Hf$_{2}$FeSi$_{2}$ in C2/m by GGA-PBEsol -> crystallographic density D$_{x}$ 10.22 g/cm^3, electronic DOS g(E$_{F}$) 0.46 per eV per atom
ordered Cs$_{0.75}$Li$_{0.25}$Pb in Pmmn by HSE -> calculated VBM–CBM gap 0.90 eV
Hf$_{6}$SnSi$_{2}$ in P$\bar{6}$, without spin polarization by r²SCAN -> volume per atom 19.9 Å³/atom
BaNiRh$_{3}$O$_{8}$ in R$\bar{3}$m by r2SCAN+U (remark: the magnetic order is undecided) -> maximum magnetic moment on an individual atom 1.56 μB, saturation magnetization 0.00 T, Fermi-level spin polarization magnitude 0.0 %, energy of the lowest non-ferromagnetic order relative to the ferromagnetic state -45 meV per magnetic atom
LaCu5Ga3 in Cmcm by r²SCAN -> crystallographic density D$_{x}$ 7.59 g/cm^3, cohesive energy 3.82 eV atom⁻¹, electronic DOS g(E$_{F}$) 0.37 per eV per atom
GdTiAsO$_{6}$ in P312 by r2SCAN+U -> volume per atom 11.9 Å³/atom
HfNi$_{3}$Au$_{2}$ in Cc, without spin polarization by r²SCAN -> formation energy from the elements -0.34 eV atom⁻¹
Ca3Ni9Zn4In2 in Amm2 by r²SCAN -> crystallographic density D$_{x}$ 6.75 g/cm^3, formation energy ΔE$_{cp}$ relative to the most competing phases 34 meV per atom, cohesive energy 3.50 eV atom⁻¹, electronic DOS g(E$_{F}$) 0.54 per eV per atom
YI$_{3}$ in P6$_{3}$/mmc by an optimally tuned hybrid (PBE-based) -> tuned fraction of short-range exact exchange 45.2 %, quadratic spread of the Wannier function used to tune the functional 2.38 Å²
Na$_{2}$FePo$_{2}$ in Ibam by r2SCAN+rVV10 -> magnetic moment 0.00 Bohr magnetons per atom
C$_{3}$N$_{3}$Cl$_{3}$ in C2/c by r2SCAN+D4 -> crystallographic density D$_{x}$ 1.99 g/cm^3, formation energy ΔE$_{cp}$ relative to the most competing phases 102 meV per atom
AuCl₄PdRb in P2₁/c, no. 14 by r²SCAN -> calculated VBM–CBM gap 1.41 eV
K$_{2}$NaCuCl$_{6}$ in Fm$\bar{3}$m by r2SCAN+rVV10 -> volume per atom 24.5 Å³/atom
Tl2Pd3S4 in Fddd by HSE -> calculated minimum direct band gap 1.47 eV
KPbCrF$_{6}$ in F$\bar{4}$3m by r2SCAN+U -> formation energy from the elements -2.89 eV atom⁻¹
Ti5Sn2Si in I4/mcm by GGA-PBE -> crystallographic density D$_{x}$ 5.94 g/cm^3, formation energy ΔE$_{cp}$ relative to the most competing phases -28 meV per atom, cohesive energy 5.19 eV atom⁻¹, electronic DOS g(E$_{F}$) 0.83 per eV per atom
Mn2NiSn in F-43m by r2SCAN+rVV10 -> volume per atom 14.6 Å³/atom
ThMgCd$_{2}$ in Fm$\bar{3}$m by r²SCAN -> formation energy from the elements -0.15 eV atom⁻¹
K$_{2}$GeO$_{2}$S in C2/m by HSE -> calculated minimum direct band gap 4.29 eV
KAg$_{2}$VS$_{4}$ in I$\bar{4}$2m by HSE -> calculated minimum direct band gap 0.44 eV
Hg$_{3}$Au$_{2}$S$_{4}$ in P$\bar{4}$2c by r2SCAN+rVV10 -> formation energy from the elements -0.14 eV atom⁻¹
RbHgF$_{4}$ in I4$_{1}$/a by r²SCAN -> maximum magnetic moment on an individual atom 0.33 μB, saturation magnetization 0.00 T, energy of the lowest non-ferromagnetic order relative to the ferromagnetic state -2.5 meV per magnetic atom
BaInSiF in P4/nmm by HSE -> formation energy from the elements -1.62 eV atom⁻¹
PbSb2O6-type CaSb$_{2}$O$_{6}$ by HSE -> calculated VBM–CBM gap 4.82 eV; vs measured: band gap = 5.0 eV (powder, optical)
Rb2Zn3TeS3 in Cc by r2SCAN+rVV10 -> crystallographic density D$_{x}$ 4.23 g/cm^3, formation energy ΔE$_{cp}$ relative to the most competing phases 32 meV per atom, cohesive energy 3.10 eV atom⁻¹
Gd$_{3}$Ni$_{2}$ in Pnma by GGA-PBE -> volume per atom 24.6 Å³/atom; vs measured: Gd3Ni2 (C2/m): volume = 23.18 Å³/atom (293 K, diffraction)
Mg$_{4}$Mn$_{5}$(AsO$_{4}$)$_{6}$ in I$\bar{4}$ by r2SCAN+U -> formation energy from the elements -2.05 eV atom⁻¹
CsFeZnP2 in I-4m2 by r²SCAN -> magnetic moment 0.00 Bohr magnetons per atom
CaU$_{2}$N$_{4}$ in P4/mmm by the learned potential PET-OMATPES -> MLIP-only relaxed energy of the most stable alternative structure found minus that of the crystal -431 meV per atom
NiAs-type MgTe in P63/mmc by GGA-PBE -> volume per atom 26.7 Å³/atom; vs measured: MgTe (P63mc): volume = 32.42 Å³/atom (diffraction)
TiRuRhGe in F-43m by r²SCAN (remark: the magnetic order is undecided) -> maximum magnetic moment on an individual atom 0.46 μB, saturation magnetization 0.21 T, Fermi-level spin polarization magnitude 98 %, energy of the lowest non-ferromagnetic order relative to the ferromagnetic state 5 meV per magnetic atom
Sb$_{4}$Si$_{3}$S$_{12}$ in P23 by r²SCAN -> formation energy from the elements 0.04 eV atom⁻¹